Simulation summary

Compound; Space group; Theory; Atomic volume [Å³/atom]; measured
NiFeS4; P21/c, No. 14; DFT (r2SCAN); 14; -
SrCrF4; I4/mcm, No. 140; r2SCAN+U; 15; volume = 14.64 Å³/atom (diffraction)
BaMnPF; P4/nmm, No. 129; DFT (r2SCAN); 21; volume = 20.75 Å³/atom (293 K, diffraction)
CsNdO2; P63/mmc, No. 194; DFT (r2SCAN); 20; volume = 20.03 Å³/atom (diffraction)
Ba3YIrO6; R-3c, No. 167; DFT (r2SCAN); 16; -
Sr3MnTiO7; I4mm, No. 107; r2SCAN+U; 13; -
KBePO4; Pna21, No. 33; DFT (r2SCAN); 12; volume = 12.51 Å³/atom (diffraction)
BaLaGa3O7; Cmm2, No. 35; DFT (r2SCAN); 15; -
MgCdZn2S4; I-42m, No. 121; DFT (r2SCAN); 22; -
Sr2Cu2US5; C2/m; DFT (r2SCAN); 22; -
BiTaO4; I41/a, No. 88; DFT (r2SCAN); 13; BiTaO4 (Pnna): volume = 13.72 Å³/atom (diffraction)
BaYCuSe3; Cmcm, No. 63; r2SCAN+rVV10; 25; -
shandite Rh3Tl2S2; -; DFT (r2SCAN); 19; -
LiCeO2; P21/c, No. 14; r2SCAN+U; 13; -
Ba3PtO4; I4/mmm; DFT (r2SCAN); 18; -
rhombohedral perovskite PrAlO3; -; DFT (r2SCAN); 11; volume = 10.78 Å³/atom (diffraction)
Dy3GaS6; Cmc21, No. 36; DFT (r2SCAN); 23; -
CsV(SO4)2; P-3, No. 147; r2SCAN+U; 15; -
H-LaBO3; P21/m, No. 11; DFT (r2SCAN); 13; volume = 12.86 Å³/atom (diffraction)
BaGd2Sc2O7; P42/mnm, No. 136; DFT (r2SCAN); 14; -
LiBiPd2O4; P4/nmm, No. 129; DFT (r2SCAN); 13; volume = 13.00 Å³/atom (diffraction)
baddeleyite-type TiO2; P21/c, No. 14; DFT (r2SCAN); 10; volume = 8.68 Å³/atom (diffraction)
La3MnAlS7; P63; DFT (r2SCAN); 23; -
CaLa2S2F4; I4/mmm, No. 139; DFT (r2SCAN); 17; -
CdSnAsP; Cc; r2SCAN+rVV10; 27; -
Co3GaAl3; R-3m, No. 166; DFT (r2SCAN); 13; -
Ce2Mo2C3; C2/m, No. 12; DFT (r2SCAN); 15; -
LiSmCu2P2; P-3m1; DFT (r2SCAN); 15; -
cotunnite (PbCl2); Pnma; r2SCAN+rVV10; 26; volume = 25.91 Å³/atom (diffraction)
stillwellite-type SrBAsO5; -; DFT (r2SCAN); 12; -
KCuTe; P63/mmc, No. 194; r2SCAN+rVV10; 28; volume = 28.57 Å³/atom (diffraction)
Pr4O4(PO4)Cl; Pmn21, No. 31; DFT (r2SCAN); 16; volume = 15.92 Å³/atom (293 K, diffraction)